First-principles data

PbSn<sub>3</sub>Cs<sub>4</sub>Sb<sub>4</sub> in P3m1, ε<sub>biax</sub> = -2.4% in the (10-10) plane, all other strains zero by DFT-PBEsol (remark: without LO-TO splitting) => highest zone-center phonon frequency 164 cm⁻¹
Ir<sub>5</sub>Re in Cmmm, +3% biaxial strain parallel to (001) by hybrid DFT (HSE06) (remark: without LO-TO splitting) => highest zone-center phonon frequency 200 cm⁻¹
cubic Mg<sub>2</sub>Si by HISS (remark: without LO-TO splitting) => highest zone-center phonon frequency 285 cm⁻¹ [observed: highest zone-centre phonon 266.9 cm⁻¹ (300 K, infrared-active TO mode)]
AgZn<sub>5</sub>Si in P4/mmm by hybrid DFT (HSE06) (remark: without LO-TO splitting) => highest zone-center phonon frequency 274 cm⁻¹
Bi<sub>2</sub>Se<sub>3</sub> in P2<sub>1</sub>/m, -3% biaxial strain parallel to (100) by DFT (r2SCAN) (remark: without LO-TO splitting) => highest zone-center phonon frequency 183 cm⁻¹ [observed: unstrained Bi2Se3 (R-3m): highest zone-centre phonon 172.5 cm⁻¹ (Raman)]
GaInS<sub>2</sub> in R3m, at the lattice parameters of InGaSe<sub>2</sub> by r2SCAN+D3(BJ) (remark: without LO-TO splitting) => highest zone-center phonon frequency 309 cm⁻¹
CaTe in Pm-3m by DFT (r2SCAN) (remark: without LO-TO splitting) => highest zone-center phonon frequency 78 cm⁻¹
Cu<sub>2</sub>BrI in P4<sub>2</sub>cm by r2SCAN+D3(BJ) (remark: without LO-TO splitting) => highest zone-center phonon frequency 305 cm⁻¹
HgCd<sub>4</sub>Se<sub>5</sub> in R3m, at p = 2 GPa by DFT (r2SCAN) (remark: without LO-TO splitting) => highest zone-center phonon frequency 205 cm⁻¹
InCu<sub>2</sub>Rh in P4/mmm, uniaxially strained by +2.4% along [001] by hybrid DFT (HSE06) (remark: without LO-TO splitting) => highest zone-center phonon frequency 221 cm⁻¹
Pt2IBr3 in P1 by DFT-PBEsol (remark: without LO-TO splitting) => highest zone-center phonon frequency 242 cm⁻¹
Ti2Ru in P-3m1 by MACE-MPA-0 (machine-learned potential) (remark: without LO-TO splitting) => highest zone-center phonon frequency 268 cm⁻¹
Ir<sub>3</sub>Ge in I4/mcm by DFT-PBEsol (remark: without LO-TO splitting) => highest zone-center phonon frequency 294 cm⁻¹
SnLaRbBr<sub>6</sub> in P312 by MACE-MPA-0 (machine-learned potential) (remark: without LO-TO splitting) => highest zone-center phonon frequency 165 cm⁻¹
Lu<sub>3</sub>LaTe<sub>4</sub>F<sub>4</sub> in Imm2 by DFT (r2SCAN) (remark: without LO-TO splitting) => highest zone-center phonon frequency 327 cm⁻¹
CdHgZn4Se6 in P3m1 by DFT-PBEsol (remark: without LO-TO splitting) => highest zone-center phonon frequency 234 cm⁻¹
Bi<sub>2</sub>SnIn<sub>2</sub> in C2/m by DFT (r2SCAN) (remark: without LO-TO splitting) => highest zone-center phonon frequency 110 cm⁻¹
AlGa<sub>3</sub>InAs<sub>2</sub>Sb<sub>3</sub> in Cm, at p = 3 GPa by hybrid DFT (HSE06) (remark: without LO-TO splitting) => highest zone-center phonon frequency 348 cm⁻¹
SnTi<sub>2</sub>S<sub>6</sub> in P-3m1 by rVV10 (remark: without LO-TO splitting) => highest zone-center phonon frequency 362 cm⁻¹
PbCsBr<sub>3</sub> in R-3c, +1.5% biaxial strain parallel to (0001) by hybrid DFT (HSE06) (remark: without LO-TO splitting) => highest zone-center phonon frequency 150 cm⁻¹
Pd<sub>5</sub>Mn in P-62m, strained +6.75% in shear between [1-100] and [11-20] by DFT-PBEsol (remark: not the ground state; doubtful: the differences between the cells may be largely numerical noise or rounding; without LO-TO splitting) => highest zone-center phonon frequency 225 cm⁻¹
ZnHg<sub>2</sub>CdTe<sub>4</sub> in P-4m2, +1% biaxial strain parallel to (110) by Stillinger-Weber (force field) (remark: without LO-TO splitting) => highest zone-center phonon frequency 254 cm⁻¹
delta′-NbN in P6<sub>3</sub>/mmc, ε = +1.6% along [0001], all other strain components zero by HSE12 (remark: without LO-TO splitting) => highest zone-center phonon frequency 687 cm⁻¹
AlRhBr<sub>6</sub> in C2 by PET-OMat-S+D3(BJ) (machine-learned potential) (remark: without LO-TO splitting) => highest zone-center phonon frequency 305 cm⁻¹
AlAgS<sub>2</sub> in P3m1, +1% biaxial strain parallel to (10-10) by DFT (LDA) (remark: without LO-TO splitting) => highest zone-center phonon frequency 448 cm⁻¹
GaCdLiTe<sub>3</sub> in Cm by DFT-PBEsol (remark: without LO-TO splitting) => highest zone-center phonon frequency 363 cm⁻¹
SnCuNiRh in F-43m by DFT-PBEsol (remark: without LO-TO splitting) => highest zone-center phonon frequency 219 cm⁻¹
Ru2Al3 in I4/mmm by DFT (r2SCAN) (remark: without LO-TO splitting) => highest zone-center phonon frequency 415 cm⁻¹
CdSrBaAs<sub>2</sub> in Cmc2<sub>1</sub>, ε<sub>biax</sub> = -3% in the (001) plane, all other strains zero by DFT (r2SCAN) (remark: without LO-TO splitting) => highest zone-center phonon frequency 196 cm⁻¹
Pb<sub>3</sub>Ge<sub>2</sub>SeTe<sub>4</sub> in R3m by DFT-PBEsol (remark: without LO-TO splitting) => highest zone-center phonon frequency 153 cm⁻¹
InN in R3m by DFT (r2SCAN) (remark: without LO-TO splitting) => highest zone-center phonon frequency 589 cm⁻¹ [observed: InN (F-43m): highest zone-centre phonon 457 cm⁻¹ (film, Raman scattering)]
Al2SnSe in I-42d, +3% biaxial strain in the (110) plane by DFT-PBEsol (remark: without LO-TO splitting) => highest zone-center phonon frequency 326 cm⁻¹